Computed values

CaScCu2Pb2 (P-3m1), +1.5% biaxial strain in the (0001) plane by SevenNet-0 (machine-learned potential) (remark: without LO-TO splitting) -> highest Γ-point phonon frequency 164 cm-1
yttrium palladium phosphide YPdP (F-43m) by PET-MAD-S 1.6+D3(BJ) (machine-learned potential) -> ΔHf -1.21 eV atom⁻¹
YCd2AsO6 (R3) by r²SCAN -> average volume per atom 12.1 A^3/atom
W3Mo5 intermetallic (P-4m2) by PBEsol -> calculated electronic band gap 0.00 eV
MnSbO2I (P2_1/m) by LDA (remark: not the ground state) -> electron effective mass m* 0.86 m_0
Na5AuO2Te (P4/mmm) by PBEsol -> directionally averaged long-wavelength refractive index 1.972
tungstenite (WS2) (P6_3/mmc) by PET-OMAD-S+D3(BJ) (machine-learned potential) -> isotropic average of the lattice thermal conductivity tensor at 300 K 129.7 W m⁻¹ K⁻¹, κL (⊥ c, 300 K) 190.7 W m⁻¹ K⁻¹, lattice thermal conductivity κL along c at 300 K 7.825 W m⁻¹ K⁻¹, direction-averaged lattice contribution to the thermal conductivity at 300 K with every element isotopically pure 172.7 W m⁻¹ K⁻¹ [experiment: thermal conductivity = 53 W/(m K) (bilayer), thermal conductivity = 124 W/(m K) (in the basal plane, 295 K), thermal conductivity = 1.7 W/(m K) (along c, 295 K)]
yttrium rhodium lead silicide Y2Rh2PbSi (Imma) by SCAN+rVV10 (remark: doubtful: it includes the strain energy of another functional's geometry) -> ΔHf -0.89 eV atom⁻¹
yttrium molybdenum oxide Y6MoO12 (R-3), under +1.5% shear between [11-20] and [1-100] by r²SCAN -> static relative permittivity 27.7
BaSrPdMg (R3m) by PBEsol -> C33 21.52 GPa, C44 7.16 GPa, direction-averaged ωp 2.672 eV, in-plane Drude plasma frequency 2.740 eV, intraband plasma energy for polarisation parallel to the c axis 2.531 eV, product of resistivity and electron mean free path, averaged over directions 30.63 10⁻¹⁶ Ω m²
AgHg2TlSe2S2 (Cm) by HSE06 -> calculated electronic band gap 0.00 eV
Ba4TeO3 (Pm-3m) by OFR2 -> ΔHf -1.94 eV atom⁻¹
NbNiB4 (Cmmm), on the lattice of ZrNiB4 by TM -> density of electronic states g(E) within roughly 0.4 eV on either side of the Fermi level 0.409 states/eV per atom
InGaTe2S (Cm) by rVV10 -> average volume per atom 30.0 A^3/atom
Mg2NiZn (Fm-3m) by HSE06 -> average volume per atom 15.6 A^3/atom
beta1-Cu3Al (Fm-3m), -1.5% uniaxial strain along [111] by EAM (force field) -> lowest zone-center optical phonon frequency (negative if imaginary) 215.5 cm-1
Ti3Au (P4/mmm), +2% biaxial strain in the (001) plane by HSE12s -> calculated electronic band gap 0.00 eV [experiment: unstrained Ti3Au (A15, Pm-3n): band gap = 0 eV (a metal, no gap)]
SrIrCd2 intermetallic (Cm) by r²SCAN -> unit-cell edge length a 8.123 angstrom, cell parameter along the b axis 4.697 angstrom, unit-cell edge length c 6.016 angstrom, mass density 8.174 g/cm³, ⟨dNN⟩ 2.839 angstrom, average distance between Cd and its 6 nearest neighbours 2.851 angstrom
MgCdInBi (Pmmm), -1.6% uniaxial strain along [001] by MACE-MPA-0 (machine-learned potential) (remark: doubtful: it relaxed to a cell whose proportions differ from the given one's by over 8%; without LO-TO splitting) -> highest Γ-point phonon frequency 151 cm-1
WNbCN (Pmma) by PBEsol -> ΔHf -0.54 eV atom⁻¹
titanium indium carbide Ti2InC (P6_3/mmc), (10-10) in-plane biaxial strain of +3.6% by rMS-RPBEl -> density of electronic states g(E) within roughly 0.2 eV on either side of the Fermi level 0.320 states/eV per atom
zirconium gold boride Zr2AuB2 (Cmmm), same cell size and shape as Ti2AuB2 by PBEsol -> calculated electronic band gap 0.00 eV
chalcopyrite CdSiAs2, (100) in-plane biaxial strain of +1% by r²SCAN -> lowest zone-center optical phonon frequency (negative if imaginary) 51.74 cm-1
NaLiMgTe2 (P3m1) by PET-MAD-S 1.6 (machine-learned potential) -> K0 23 GPa